First-principles data

Formula; Symmetry; Case; experiment; Functional; Remark; Result
Au2SbTe; P-6m2, #187; -; -; DFT (PBEsol); -; c-axis resistivity–mean free path product 10.49 10⁻¹⁶ Ω m²
Li2B2ZrO6; R-3m, #166; -; -; hybrid DFT (HSE06); -; calculated energy band gap 4.8 eV
BaAl2As2 (barium aluminum arsenide); R-3m, #166; -; -; DFT (PBEsol); -; ΔHf -0.6 eV/atom
intermetallic MoCu2; R-3m, #166; -; -; DFT (LDA); -; "average DOS within approximately ±0.2 eV of the Fermi level 0.646 states/eV per atom; Fermi-surface average of vF 5.834 10⁵ m/s"
Sr2K2NiO2S2; I4/mmm, #139; -; -; hybrid DFT (HSE06); -; largest atomic spin magnetic moment 1.750 μB
intermetallic HfTaMo4; Cmmm, #65; -; -; DFT (PBEsol); -; ΔHf -0.1 eV/atom
intermetallic NbRhZn; I4mm, #107; -; -; DFT (PBEsol); -; "(ρλ)_ab 14.44 10⁻¹⁶ Ω m²; c-axis resistivity–mean free path product 13.85 10⁻¹⁶ Ω m²"
Mo2Ru3; I4/mmm; -; -; PET-OMat-S (machine-learned potential); -; ΔHf 0.2 eV/atom
ordered K2NaAs0.5P0.5; P-6m2, #187; -; -; SevenNet-l3i5 (machine-learned potential); -; softest optical mode frequency at q = 0 (negative if unstable) 57.92 cm^-1
HfTaNbSi6 (hafnium tantalum niobium silicide); P2, #3; -; -; BEEF-vdW; -; average DOS within approximately ±0.2 eV of the Fermi level 0.228 states/eV per atom
ScSeF; C2/m, #12; with the lattice vectors of InSeF; -; SevenNet-l3i5+D3(BJ) (machine-learned potential); without LO-TO splitting; highest-frequency Γ mode without LO–TO splitting 366 cm^-1
ordered In0.5Al0.5P; P-4m2, #115; biaxially strained by +1% in the (110) plane; -; DFT (LDA); -; "strain-induced change in total energy 1.396 meV per atom; mean in-plane stress (negative in compression) 1.074 GPa"
In5N3As2; R3m, #160; -; -; DFT (PBEsol); -; average DOS within approximately ±0.2 eV of the Fermi level 0.161 states/eV per atom
ordered Mg0.5Hg0.5C2N2S2; I-4, #82; -; -; r2SCAN+SOC; doubtful; hole eff. mass (directional harmonic avg.) 3.153 m₀
intermetallic HfNiCuIn; F-43m, #216; -3% biaxial (001) strain at constant perpendicular cell length; -; HISS+SOC; -; calculated energy band gap 0.0 eV
CaRhGeSi2; I4mm, #107; -; -; PET-OMat-S (machine-learned potential); -; "shear modulus (VRH average) 25.26 GPa; Young's modulus (Voigt–Reuss–Hill average) 69.50 GPa; single-crystal elastic constant C11 101.8 GPa; single-crystal elastic constant C12 86.67 GPa; single-crystal elastic constant C13 80.47 GPa; single-crystal elastic constant C33 152.6 GPa"
AgAlO2; P63/mmc; +2.25% shear strain between [11-20] and [0001]; -; MACE-MPA-0 (machine-learned potential); -; "strain-induced change in total energy 0.582 meV per atom; tangential stress 0.719 GPa"
lanthanum niobate; I41/amd, #141; -; LaNbO4 (C2/c): volume = 13.85 Å³/atom (diffraction); DFT (PBEsol); -; volume per atom 16 A^3/atom
YNi4Sn; Cmmm; -; -; DFT (PBEsol); -; volume per atom 15 A^3/atom
2H-tungsten disulfide; P63/mmc, #194; uniaxial strain ε = -1% along [1-100]; unstrained WS2 (P63/mmc): volume = 17.68 Å³/atom (diffraction); MACE-MPA-0+D3(BJ) (machine-learned potential); -; volume per atom 18 A^3/atom
ScTaB2 (scandium tantalum boride); Amm2, #38; -; -; DFT (PBEsol); -; "Voigt-Reuss-Hill Poisson ratio ν_VRH 0.160; polycrystalline longitudinal sound velocity 7.084 km/s; polycrystalline shear wave velocity 4.508 km/s; Debye temperature from elastic constants 647.2 K"
Ge2C; I-4m2; -; -; MS-B86bl; -; average DOS within approximately ±0.2 eV of the Fermi level 0.038 states/eV per atom
AlB3N4; P-43m; -0.5% uniaxial strain along [110]; -; LMBJ; -; calculated energy band gap 5.1 eV
HfZr2RuN4 (hafnium zirconium ruthenium nitride); P-6m2, #187; -; -; DFT (LDA); doubtful: it includes the strain energy of another functional's geometry; ΔHf -1.6 eV/atom
KAg2SbSe4; I-42m, #121; biaxially strained by -1% in the (100) plane; -; DFT (r2SCAN); -; volume per atom 29 A^3/atom
intermetallic TaCu3; Pm-3m, #221; -; -; hybrid DFT (HSE06); without LO-TO splitting; highest-frequency Γ mode without LO–TO splitting 147 cm^-1
PbSi2Ge3; Imm2, #44; -; -; DFT (LDA); -; average DOS within approximately ±0.2 eV of the Fermi level 0.072 states/eV per atom
wurtzite indium arsenide; P63mc, #186; -4.5% biaxial (0001) strain at constant perpendicular cell length; -; BEEF-vdW; -; "strain-induced change in total energy 47.89 meV per atom; mean in-plane stress (negative in compression) -6.224 GPa"
Y2O2Te; I4/mmm; -0.8% biaxial strain in the (110) plane; -; B3PW91; -; calculated energy band gap 2.2 eV
Ga3AlBAs5; Imm2; -; -; PET-MAD-S 1.6 (machine-learned potential); without LO-TO splitting; highest-frequency Γ mode without LO–TO splitting 573 cm^-1
Rb2SnGeSbBi; Cm, #8; -; -; DFT (PBEsol); -; volume per atom 37 A^3/atom
SiGe3; Cmcm; -; -; PET-MAD-S 1.6 (machine-learned potential); -; ΔHf 0.0 eV/atom